First-principles data

AgGeSeF (P4/nmm) | DFT (LDA) (remark: doubtful: it includes the strain energy of another functional's geometry) | formation energy -0.8 eV/atom
Zn₂Au₃Nb (P4/mmm) | DFT (LDA) (remark: doubtful: it includes the strain energy of another functional's geometry) | formation energy -0.2 eV/atom
C₆F₄I₂ (P2₁/c), biaxial ε_∥ = -1%, (001) plane | PET-MAD-S 1.6+D3(BJ) (machine-learned potential) | volume 18 Å³/atom [experiment: unstrained C6F4I2 (P21/c): volume = 17.39 Å³/atom (180 K, diffraction)]
Cr₄V₉ (R3̄m) | DFT-HSE06 (remark: doubtful: it includes the strain energy of another functional's geometry) | formation energy 0.6 eV/atom
TiAl₂MnO₆ (R3), biaxial ε_∥ = +1%, (0001) plane | DFT-HSE06 (remark: not the ground state) | largest spin moment on one atom 4.329 μB | energy relative to the unstrained cell 2.974 meV/atom | mean in-plane stress, positive in tension 4.964 GPa
C₄₀H₂₄S₂ (P1̄), under an applied pressure of 2 GPa | rVV10 | volume 9 Å³/atom [experiment: C40H24S2 (P-1) at ambient pressure: volume = 10.57 Å³/atom (200 K, diffraction)]
GeS₂ (germanium disulfide) (P4₂/nmc), under an applied pressure of 4 GPa | DFT-r2SCAN | hole mass (harmonic mean over directions) 1.144 m_e
Pd2Ga (C2/m) | DFT-r2SCAN | volume 15 Å³/atom [experiment: Pd2Ga (Pnma): volume = 14.43 Å³/atom (295 K, diffraction)]
MoZr₂Ge₂ (P4/mbm) | PET-OMAD-S (machine-learned potential) (remark: without LO-TO splitting) | highest zone-center phonon 294 cm-1
IrRbSbO₆ (P312) | vdW-DF-C09 | magnetic moment 0.2 μB/atom
PdCoTi₆ (I4/mmm) | DFT-PBEsol | volume 15 Å³/atom
Pd₂Pt₂Ba₂As₃ (I4̄m2), using the Ba₂Pt₂Pd₂P₃ cell parameters | DFT-r2SCAN | computed band gap 0.0 eV